{"compound": "CrAl", "system": "(110)-oriented slab, about 11 Å thick, with Ga for the outermost Al", "method": "r²SCAN", "remark": "doubtful", "density of states N(E) averaged over approximately E_F ± 0.2 eV [states/eV per atom]": 0.543, "degree of spin polarisation around E_F [%]": 7.91, "maximum atom-resolved spin moment [Bohr magnetons]": 3.392}
{"compound": "Co3Pt4Ni", "space_group": "I4/mmm", "method": "HISS", "calculated bandgap [eV]": 0.0}
{"compound": "V3Ga2N", "space_group": "P4132", "system": "C substituting for N, 12.5% C", "method": "r²SCAN", "lattice parameter a [Å]": 6.563, "average distance from the dopant site to its 6 nearest neighbors [Å]": 2.068, "per-atom volume change ΔV/V_0 [%]": 0.264}
{"compound": "Ag3CuCo2Sn2", "space_group": "R-3m", "system": "neutral Co vacancy, 32-atom cell, from the pure elements", "method": "HSE06", "remark": "doubtful: it includes the strain energy of another functional's geometry", "formation enthalpy [eV]": -0.2}
{"compound": "La4Si3", "space_group": "I-43d", "method": "PBEsol", "formation enthalpy [eV per atom]": -0.7}
{"compound": "VIr", "space_group": "C2/m", "experiment": "VIr (P4/mmm): volume = 13.79 Å³/atom (diffraction)", "method": "PBEsol", "average volume per atom [Å³ per atom]": 13}
{"compound": "HfPdZn4", "space_group": "P6/mmm", "system": "neutral B interstitial, 36-atom cell", "method": "r²SCAN", "density of states N(E) averaged over approximately E_F ± 0.4 eV [states/eV per atom]": 0.305}
{"compound": "WZn6", "space_group": "Fm-3m", "system": "chromium substituting for tungsten, 1 in 4", "method": "PBEsol", "remark": "doubtful", "substitutional energy [eV]": -0.1}